Computed values

rubidium iron chloride (RbFeCl3) (space group Pm-3m, No. 221) by r²SCAN (remark: doubtful: the average over energy may be far from the value at the Fermi level itself, and can even change the other way) → DOS near EF (about ±0.4 eV) 0.832 states/eV per atom
C26H12Br4GaS14 (space group P2_1/m, No. 11) by r²SCAN+D3(BJ) → smallest first-neighbour distance of bromine 2.331 Å, maximum first-shell Br–neighbour separation r_max 2.343 Å
platinum palladium phosphide (PtPd3P) (space group C2/m, No. 12), +2% biaxial strain parallel to (001), zero out-of-plane strain by SCAN → DOS near EF (about ±0.2 eV) 0.435 states/eV per atom
rubidium chromium oxide (Rb3CrO4) (space group I-42m, No. 121) by PBEsol → 589 nm reflectivity 10.09 %, refractive index at 589 nm 1.931, imaginary refractive index (589 nm) 0.013, refractive index at 193 nm 1.918, imaginary refractive index (193 nm) 1.079
Li2Lu2Pd2PbSi (space group R3m) by LDA → conduction-band effective mass 0.37 mₑ
zinc vanadium oxide (ZnV2O6) (space group Amm2, No. 38) by HSE06 → V/N 15.0 A^3/atom [measured: ZnV2O6 (C2): volume = 11.07 Å³/atom (diffraction)]
intermetallic In4MnPd5 (space group P4/mmm, No. 123), keeping the Mg4MnPd5 lattice by MS-B86bl → total magnetic moment per atom 0.43 Bohr magnetons per atom
CI2OS (space group P21/c) by rVV10 → I-site bond distance averaged over the first neighbor shell 2.431 Å